crystal & space group & case & functional & electron affinity [eV] & measured \\
\hline
InGaSe$_2$ & C2/m, No. 12 & two-dimensional crystal, 1-layer slab & PBE+D3(BJ) & 4.05 & - \\
orthorhombic germanium(II) selenide & - & two-dimensional crystal, 4 layers thick & HSE06@PBE & 3.49 & GeSe (Pnma): electron affinity 4.27 eV (ionisation energy less the band gap) \\
tetragonal zirconium oxide & - & (101) facet, thickness t = 11.8 Å & DFT-HSE06 & 2.47 & ZrO2 (phase not stated): electron affinity 2.5 eV \\
antimony(III) selenide & Pnma, No. 62 & two-dimensional crystal, 2 layers thick & DFT-r2SCAN & 4.18 & Sb2Se3 (Pnma): electron affinity 4.15 eV \\
ilmenite-type magnesium titanium trioxide & - & (0001) facet, thickness t = 9.2 Å & DFT-r2SCAN & 1.93 & - \\
CaC2-type barium dioxide & - & (001) facet, thickness t = 10.1 Å & HSE06@PBE & 1.62 & - \\
chalcopyrite silver gallium diselenide & - & (110) facet, thickness t = 8.4 Å & DFT (LDA) & 4.36 & - \\
stannic sulfide & I$\bar{4}$2d, No. 122 & (110) facet, thickness t = 7.6 Å & HSEsol & 4.61 & SnS2 (P-3m1): electron affinity 4.2 eV \\
sodium bismuth disulfide & Fdd2, No. 43 & (010) facet, thickness t = 8.8 Å & DFT (LDA) & 4.21 & - \\
ScInAl$_2$O$_6$ & P$\bar{3}$m1, No. 164 & (10$\bar{1}$0) facet, thickness t = 11.2 Å & DFT (LDA) & 4.26 & - \\
MgZnO$_2$ & P$\bar{6}$m2, No. 187 & (11$\bar{2}$0) facet, thickness t = 3.5 Å & DFT-r2SCAN & 2.99 & - \\
SnSiGe$_2$ & P3m1, No. 156 & (11$\bar{2}$0) facet, H-capped slab of thickness 8.2 Å & DFT-PBEsol & 3.40 & - \\